Simulation summary

## PbSi (I4̄m2, tetragonal)
GGA-PBE results
length of lattice vector a: 5.599 Å
unit-cell edge length c: 3.148 Å
mass per unit volume: 7.918 g/cc
mean distance to the closest neighbouring atom: 2.908 Å
shortest Pb nearest-neighbor distance: 2.908 Å

## ordered NbAs₀.₂₅P₀.₇₅ (Pmm2, orthorhombic)
GGA-PBEsol results
length of lattice vector a: 3.339 Å
unit-cell edge length b: 3.357 Å
unit-cell edge length c: 11.37 Å
mass per unit volume: 7.029 g/cc
mean distance to the closest neighbouring atom: 2.528 Å

## PbSiGe₆ (Amm2, orthorhombic), +1.6% uniaxial strain along [010]
GGA-PBE results
length of lattice vector a: 4.139 Å
unit-cell edge length b: 8.465 Å
unit-cell edge length c: 11.78 Å
mass per unit volume: 5.399 g/cc
mean distance to the closest neighbouring atom: 2.529 Å
shortest bond length from Si to its first coordination sphere: 2.521 Å

## Ba2ZrSi2O8 (P4bm), -1.5% biaxial strain in the (001) plane
GGA-PBE results
length of lattice vector a: 8.709 Å
unit-cell edge length c: 5.355 Å
mass per unit volume: 4.497 g/cc
mean distance to the closest neighbouring atom: 1.831 Å
shortest bond length from Si to its first coordination sphere: 1.605 Å
distance from Si to its farthest first-shell neighbor: 1.669 Å

## ordered Ta₀.₅Nb₀.₅N (P6̄m2, hexagonal)
GGA-PBEsol results
length of lattice vector a: 2.951 Å
unit-cell edge length c: 5.534 Å
mass per unit volume: 12.01 g/cc
mean distance to the closest neighbouring atom: 2.192 Å

## ordered AlAs₀.₂₅P₀.₇₅ (P4̄3m, cubic), -0.75% biaxial strain in the (111) plane
GGA-PBEsol results
length of lattice vector a: 5.507 Å
mass per unit volume: 2.742 g/cc
mean distance to the closest neighbouring atom: 2.376 Å
shortest bond length from As to its first coordination sphere: 2.424 Å
distance from As to its farthest first-shell neighbor: 2.433 Å
out-of-plane strain ε⊥ for the (111) orientation: 0.430 %

## WVO4 (Cmmm), -1.2% uniaxial strain along [100]
GGA-PBE results
length of lattice vector a: 6.565 Å
unit-cell edge length b: 6.847 Å
unit-cell edge length c: 2.880 Å
mass per unit volume: 7.664 g/cc
mean distance to the closest neighbouring atom: 1.960 Å
shortest bond length from V to its first coordination sphere: 1.976 Å

## MoWSeTe₃ (Pm, monoclinic), +1% biaxial strain in the (001) plane
PBE+D3(BJ) results
length of lattice vector a: 6.216 Å
unit-cell edge length b: 3.465 Å
unit-cell edge length c: 13.11 Å
mass per unit volume: 8.725 g/cc
mean distance to the closest neighbouring atom: 2.692 Å
shortest bond length from Mo to its first coordination sphere: 2.626 Å

## ordered Ge₁.₅Si₁.₅N₄ (R3, rhombohedral), +0.5% uniaxial strain along [0001]
GGA-PBE results
length of lattice vector a: 9.431 Å
unit-cell edge length c: 5.824 Å
mass per unit volume: 4.599 g/cc
mean distance to the closest neighbouring atom: 1.775 Å
shortest bond length from Si to its first coordination sphere: 1.743 Å
distance from Si to its farthest first-shell neighbor: 1.799 Å

## ordered Sn₀.₁Si₀.₄Ge₀.₅ (Cm, monoclinic), +1.5% uniaxial strain along [010]
GGA-PBEsol results
length of lattice vector a: 13.20 Å
unit-cell edge length b: 4.055 Å
unit-cell edge length c: 9.754 Å
mass per unit volume: 4.350 g/cc
mean distance to the closest neighbouring atom: 2.417 Å
shortest bond length from Sn to its first coordination sphere: 2.588 Å

## HfNbTi2O8 (Cmm2), +1% uniaxial strain along [100]
GGA-PBEsol results
length of lattice vector a: 6.685 Å
unit-cell edge length b: 6.695 Å
unit-cell edge length c: 6.057 Å
mass per unit volume: 6.066 g/cc
mean distance to the closest neighbouring atom: 1.980 Å
shortest bond length from O to its first coordination sphere: 1.938 Å

## Dy2V3Ir (P63/mmc)
GGA-PBE results
length of lattice vector a: 5.359 Å
unit-cell edge length c: 8.767 Å

## Sn₂AlInO₆ (R3, rhombohedral), +1% biaxial strain in the (0001) plane
GGA-PBEsol results
length of lattice vector a: 5.496 Å
unit-cell edge length c: 14.27 Å
mass per unit volume: 6.341 g/cc
mean distance to the closest neighbouring atom: 2.018 Å
shortest bond length from Sn to its first coordination sphere: 2.071 Å
distance from Sn to its farthest first-shell neighbor: 2.265 Å

## ordered InP₀.₂₅Sb₀.₇₅ (Pmm2, orthorhombic), +3.6% uniaxial strain along [001]
GGA-PBEsol results
length of lattice vector a: 4.447 Å
unit-cell edge length b: 8.917 Å
unit-cell edge length c: 6.556 Å
mass per unit volume: 5.465 g/cc
mean distance to the closest neighbouring atom: 2.700 Å
shortest bond length from Sb to its first coordination sphere: 2.801 Å

## W3Mn3B4 (Amm2), +1% uniaxial strain along [001]
GGA-PBEsol results
length of lattice vector a: 3.129 Å
unit-cell edge length b: 8.024 Å
unit-cell edge length c: 7.994 Å
mass per unit volume: 12.57 g/cc
mean distance to the closest neighbouring atom: 2.096 Å
shortest bond length from W to its first coordination sphere: 2.300 Å

## Mn₄Zr₉P (Cmcm, orthorhombic)
GGA-PBE results
length of lattice vector a: 8.445 Å
unit-cell edge length b: 14.58 Å
unit-cell edge length c: 8.521 Å

## low-cristobalite gallium phosphate
GGA-PBEsol results
length of lattice vector a: 7.004 Å
unit-cell edge length b: 7.029 Å
unit-cell edge length c: 6.954 Å
mass per unit volume: 3.195 g/cc
mean distance to the closest neighbouring atom: 1.589 Å
shortest bond length from P to its first coordination sphere: 1.542 Å
experimental value: a = 6.967, b = 6.967, c = 6.866 Å (diffraction, on the paper's own axes), density = 3.26 g/cm³ (orthorhombic (pseudotetragonal), metastable modification, X-ray density)

## NiFeCs₆O₅ (Cm, monoclinic)
PBE+U results
length of lattice vector a: 7.542 Å
unit-cell edge length b: 12.48 Å
unit-cell edge length c: 7.436 Å
cell angle beta (conventional cell): 96.80 degrees

## antifluorite rubidium sulfide
GGA-PBE results
length of lattice vector a: 7.835 Å
mass per unit volume: 2.803 g/cc
mean distance to the closest neighbouring atom: 3.393 Å
shortest bond length from S to its first coordination sphere: 3.393 Å
distance from S to its farthest first-shell neighbor: 3.393 Å
experimental value: a = 7.65 Å, density = 2.912 g/cm³ (given as specific gravity)

## HfZr5N6 (P-6m2), -2.4% biaxial strain in the (11-20) plane
GGA-PBE results
length of lattice vector a: 3.140 Å
unit-cell edge length c: 16.08 Å
mass per unit volume: 8.537 g/cc
mean distance to the closest neighbouring atom: 2.236 Å
shortest bond length from N to its first coordination sphere: 2.222 Å
distance from N to its farthest first-shell neighbor: 2.292 Å

## Bi₂STe₂ (R3m, rhombohedral), at 3 GPa
PBE+D3(BJ) results
length of lattice vector a: 4.194 Å
unit-cell edge length c: 28.19 Å
mass per unit volume: 8.181 g/cc
mean distance to the closest neighbouring atom: 2.936 Å
shortest bond length from Te to its first coordination sphere: 2.998 Å
distance from Te to its farthest first-shell neighbor: 3.236 Å
experimental value: Bi2STe2 (tetradymite, R-3m) at ambient pressure: density = 7.332 g/cm³ (natural mineral)

## germanium diiodide (GeI₂), sheet
GGA-PBEsol results
length of lattice vector a: 4.199 Å
mean distance to the closest neighbouring atom: 2.980 Å
vertical distance between the top and bottom atoms: 3.466 Å

## Pd3Ni4 (R-3m), spins ferromagnetic
GGA-PBE results
length of lattice vector a: 2.658 Å
unit-cell edge length c: 44.61 Å
mass per unit volume: 10.11 g/cc
mean distance to the closest neighbouring atom: 2.540 Å

## Sn₄Au₃InCu₄ (P4mm, tetragonal), +0.8% biaxial strain in the (001) plane
GGA-PBE results
length of lattice vector a: 4.321 Å
unit-cell edge length c: 12.67 Å
mass per unit volume: 10.07 g/cc
mean distance to the closest neighbouring atom: 2.733 Å
shortest bond length from Au to its first coordination sphere: 2.697 Å
distance from Au to its farthest first-shell neighbor: 3.289 Å